Simulation summary

Compound  Symmetry  Case  Functional  Remark  Net magnetic moment [μB/atom]  expt.
HfFe<sub>4</sub>Pt  #216  moments aligned in the same direction  PBEsol  -  1.3  -
MnFe<sub>11</sub>Pt<sub>2</sub>Pd<sub>2</sub>  #38  under biaxial strain of -2.4% in the (100) plane, other dimensions fixed  PBEsol  -  2.0  -
Fe<sub>5</sub>Co<sub>2</sub>Ni  #139  -  r2SCAN  -  2.3  -
CsTiSe<sub>2</sub>  #15  under biaxial strain of -3% in the (100) plane, other dimensions fixed  LAK  -  0.2  -
MnCoAl<sub>2</sub>  #123  -  LDA+SOC  -  0.4  -
TiV5Cr2  I4/mmm  on the lattice of TiV5W2  r2SCAN  doubtful  0.2  -
FeNi<sub>3</sub>S<sub>4</sub>  #215  under biaxial strain of +3% in the (001) plane, other dimensions fixed  PBEsol  -  0.1  -
MoCo4Ga3  I4/mmm  -  rSCAN  -  0.4  -
Fe3GeO4  I-42m  -  PBEsol  not the ground state  1.5  -
LuCr2AlO6  R3  -  PBEsol  -  0.6  -
VCr5Sn2  P-4m2  on the lattice of VMo5Sn2  r2SCAN  doubtful  0.4  -
antifluorite K<sub>2</sub>ReCl<sub>6</sub>  #225  uniaxial strain ∥ [001]: +3%  TASK  not the ground state  0.3  -
Y2ScRu9  R-3m  on the lattice of Y2ScFe9  PBEsol  -  0.0  -
Mo<sub>4</sub>Rh<sub>8</sub>Co<sub>3</sub>Ir  #8  -  HSE06  -  0.4  -
MnAu<sub>5</sub>  #65  -  PBEsol  -  0.7  -
MnPdP  Pmmn  spins up-up-down-down  LDA+SOC  -  0.0  -
Na<sub>2</sub>MnSnS<sub>4</sub>  #82  fixed Na<sub>2</sub>MnSnSe<sub>4</sub> cell  HSE06  -  0.0  -
Co5PtAl6  Cmmm  -  r2SCAN  -  0.2  -
Pb<sub>4</sub>MnSe<sub>2</sub>Te<sub>3</sub>  #107  -  TASK  not the ground state  0.5  -
VNi7  Fm-3m  -  HSE06  -  0.9  -
Fe3Ge  Pm-3m  -  WC  -  1.5  saturation moment per atom 1.65 μB (cubic)
RuFeCoGa  #129  -  HSE06  -  1.3  -
CoNi4Cu2  C2/m  -  PBEsol  -  0.5  -
Hf<sub>2</sub>MnFeIr<sub>2</sub>Al<sub>2</sub>  #115  -  PBEsol+SOC  -  0.1  -
CrPS<sub>2</sub>  #12  -  HSE06  -  0.0  -
LaFeO<sub>3</sub>  #167  -  LDA  -  0.5  LaFeO3 (orthorhombic perovskite, Pnma): saturation moment per atom 0.0088 μB (single crystal, in a saturating field, weak ferromagnetic moment of canted antiferromagnet, bulk)
CsCuCoS<sub>2</sub>  #119  uniaxial strain ∥ [001]: +4.5%  HSE06  -  0.6  -
Sc<sub>4</sub>Ti<sub>2</sub>N  #139  -  MVS  -  0.9  -
RuCo<sub>2</sub>Ni<sub>2</sub>  #12  -  r2SCAN  doubtful: two programs disagree under PBEsol  1.2  -
quaternary Heusler MnFeCoGa  -  (001)-plane biaxial strain: +1.5%  r2SCAN  -  1.7  unstrained MnFeCoGa (F-43m): saturation moment per atom 0.8 μB (5 K, SQUID magnetometry)
Mo<sub>2</sub>Ru<sub>7</sub>Co  #156  -  HSE06  -  0.2  -
MnFeNi<sub>4</sub>Ga<sub>2</sub>  #123  uniaxial strain ∥ [001]: +2%  r2SCAN  -  1.1  -